{"compound": "lanthanum yttriate (LaYO₃)", "space_group": "P3̄m1", "system": "(112̄0) facet, 5.6 Å film", "method": "LDA", "remark": "doubtful: the cell's symmetry or starting geometry may have kept it from a lower structure", "ionization energy [eV]": 4.06}
{"compound": "PtSn₂", "system": "(111)-cut slab, about 11 Å thick, with Ag for the outermost Sn", "method": "PBE", "density of states within about 0.2 eV of the Fermi level [states/eV per atom]": 0.383}
{"compound": "AuAg", "space_group": "R3̄m", "method": "PW91", "density of states within about 0.2 eV of the Fermi level [states/eV per atom]": 0.291, "mean Fermi velocity [10⁵ m/s]": 13.16}
{"compound": "ZrTaCN", "space_group": "P3m1", "system": "(11-20) surface, 7.9 Å film", "method": "PBE", "density of states within about 0.2 eV of the Fermi level [states/eV per atom]": 0.462}
{"compound": "LaTiSi₂", "space_group": "Pmc2₁", "method": "r2SCAN", "density of states within about 0.4 eV of the Fermi level [states/eV per atom]": 0.717}
{"compound": "MgI2", "system": "sheet", "method": "LDA", "calculated band gap [eV]": 3.51}
{"compound": "tetragonal silicon(IV) sulfide (110) surface", "space_group": "I4̄2d", "system": "14.0 Å film", "method": "PBE", "mean distance to the nearest neighbour [Å]": 2.111, "distance between the film's outermost nuclei [Å]": 13.85, "shortest distance between two atoms [Å]": 1.951}
{"compound": "lithium metaborate (LiBO₂)", "space_group": "P2₁/c", "system": "(010) facet, 10.9 Å film", "method": "LDA", "calculated band gap [eV]": 5.29, "measured": "bulk LiBO2 (P21/c): optical gap = 7.56 eV (vacuum-UV transmission cutoff)"}
{"compound": "IrCuAl₄", "space_group": "I422", "method": "SevenNet-0 (machine-learned potential)", "energy of formation [eV/atom]": -0.52}
{"compound": "Sn₂SiGe₇", "space_group": "Cm", "system": "neutral V(Ge) defect (site 7 of 7), 30-atom cell, from the pure elements", "method": "PBEsol", "defect formation energy [eV]": 2.47}
{"compound": "Si₃CSn₂ (010) surface", "space_group": "Imm2", "system": "11.8 Å film", "method": "PBEsol", "surface energy [J/m2]": 1.11}
{"compound": "Cd₅SSe₂Te₂", "space_group": "R3m", "method": "Stillinger-Weber (force field)", "lowest optical phonon at the zone centre (negative if imaginary) [cm⁻¹]": 35.18}
{"compound": "TiTaNb₂N₄", "space_group": "P3m1", "system": "under +1.5% of biaxial strain in the (0001) plane", "method": "PBEsol", "density of states within about 0.4 eV of the Fermi level [states/eV per atom]": 0.317}
{"compound": "Sn₃SSe₅", "space_group": "Cm", "system": "2D slab, 1 layer", "method": "PBE+D3(BJ)", "energy of formation [eV/atom]": -0.31}
{"compound": "GaInO₃ (112̄0) surface", "space_group": "R3c", "system": "7.9 Å film", "method": "HSE06@PBE", "calculated smallest direct gap [eV]": 2.884, "measured": "bulk GaInO3 (β-Ga2O3 type, C2/m): band gap = 3.3 eV (approximate)"}
{"compound": "ZrTi₂S₆", "space_group": "P3̄m1", "system": "Br(S) defect (site 2 of 3), 4.17% Br", "method": "rev-vdW-DF2", "lattice constant a [Å]": 3.481, "lattice constant c [Å]": 17.28, "mean distance from the doped site to its 3 nearest neighbours [Å]": 2.750, "change in volume per atom [%]": 0.773}